DFT results

Task: estimate the a calculation of effective masses (r2SCAN on HSE06's structure, without spin-orbit coupling) result for KLiO (space group P4/nmm).
Answer: minimum eigenvalue of the hole effective-mass tensor 1.91 mₑ, m_h* along the heaviest direction 34.69 mₑ, vertical energy spacing from the valence band edge to the next band below 0.00 eV, minimum energy separation to the next conduction band for states near the CBM 1.20 eV and minimum splitting between the top two valence bands near the VBM 0.00 eV

Task: estimate the isotropic Eliashberg theory in r2SCAN result for NbSiAs (space group P4/nmm).
Answer: isotropic Eliashberg T_c (r2SCAN) 0.0 K
Measurements on it find a superconducting temperature of 8.2 K.

Task: estimate the r2SCAN+rVV10 result for CrSe (space group Cccm).
Answer: m_h* along the heaviest direction 2.60 mₑ, vertical energy spacing from the valence band edge to the next band below 0.31 eV, minimum energy separation to the next conduction band for states near the CBM 0.47 eV and minimum splitting between the top two valence bands near the VBM 0.10 eV

Task: estimate the r2SCAN result for CoCr2N3 (space group P3m1).
Answer: net magnetic moment μ 0.00 μB per atom

Q: What does PBEsol give for BaIn3Al (space group I4mm) (wavelength: 250, thickness: 10)?
A: The plasma energy (minimum over polarisation directions) is 2.62 eV, the median-to-maximum ratio of the plasma frequencies along the three principal axes is 1, the reflectance at 250 nm is 65 %, the LSPR quality factor −ε′/ε″ (λ = 250 nm) is 1.36, the L* is 84 and the CIE a* is 0.00.

Task: estimate the r2SCAN result for ScTiRh5P2 (space group P4/mmm).
Answer: net magnetic moment μ 0.00 μB per atom

Q: What does r2SCAN give for BiTaNF5 (space group P21/m)?
A: The cell volume per atom is 13.7 Å3/atom.

Task: estimate the r2SCAN result for RbSbCl3F (space group P21/m).
Answer: calculated band gap E_g 2.89 eV

Task: estimate the HSE06 result for CaGaCH (space group P4/nmm).
Answer: calculated minimum vertical gap between the valence and conduction bands 1.66 eV

Task: estimate the r2SCAN result for CsICl4 (space group I4/mcm).
Answer: electric field gradient V_zz at the I site -182.96 10²¹ V/m², iodine quadrupole asymmetry parameter 0.01 and ¹²⁷I NQR frequency ν_2 (±3/2 ↔ ±5/2) 913.1 MHz

Task: estimate the HSE06 result for ZnGa2SiN4 (space group I-42m).
Answer: calculated band gap E_g 3.95 eV

Task: estimate the a calculation of effective masses (r2SCAN on HSE06's structure, without spin-orbit coupling) result for ZnGeO3 ilmenite.
Answer: direction-averaged hole mass 3.18 mₑ, conduction-band density of states effective mass 0.26 mₑ, effective electron mass m_n* in the direction of lowest mass 0.26 mₑ, heaviest principal electron mass 0.27 mₑ, splitting between the lowest and next conduction bands at the conduction band minimum 3.78 eV and hole DOS mass 11.39 mₑ

Q: What does r2SCAN give for Na4MgCr3O12 (space group Ia-3)?
A: The net magnetic moment μ is 0.00 μB per atom.

Q: What does vdW-DF3-opt2 give for TaTeSe (space group C2/m)?
A: The cell volume per atom is 23.9 Å3/atom.

Q: What does PBEsol give for AgGa (space group R-3m)?
A: The heat of formation is -0.03 eV per atom.

Task: estimate the HSE06 result for LiBi2InTe4 (space group R-3m).
Answer: calculated band gap E_g 0.49 eV

Q: What does r2SCAN give for ScF3 (space group Pm-3m)?
A: The cell volume per atom is 16.4 Å3/atom.
Experimentally, ScF3 (Pm-3m) has a volume of 16.15 Å³/atom (300 K, diffraction).

Task: estimate the PBEsol result for SrPt3Be2 (space group P6/mmm).
Answer: cell volume per atom 15.3 Å3/atom

Task: estimate the r2SCAN+rVV10 result for SrGa2P2 (space group P63/mmc).
Answer: heat of formation -0.79 eV per atom

Task: estimate the r2SCAN, from the optical spectrum result for ThSbTe (space group P4/nmm).
Answer: conduction-electron plasma energy 4.29 eV

Task: estimate the anisotropic Eliashberg theory in r2SCAN result for Ti2CuN (space group P63/mmc).
Answer: superconducting transition temperature from anisotropic Eliashberg theory with the r2SCAN functional 0.4 K

Q: What does r2SCAN give for Li9Cu5Si5 (space group I-4)?
A: The median-to-maximum ratio of the plasma frequencies along the three principal axes is 1.

Q: What does DD-r2SCANH with spin-orbit coupling give for Sr3ZnTa2O9 (space group P-3m1)?
A: The calculated band gap E_g is 5.89 eV.

Task: estimate the r2SCAN+D4 result for Hg(SCN)2 (space group C2/m) (remark: without LO-TO splitting).
Answer: ω_max(Γ) 2140 cm^-1
In experiments on it, the highest zone-centre phonon is 2112 cm⁻¹ (Raman spectroscopy).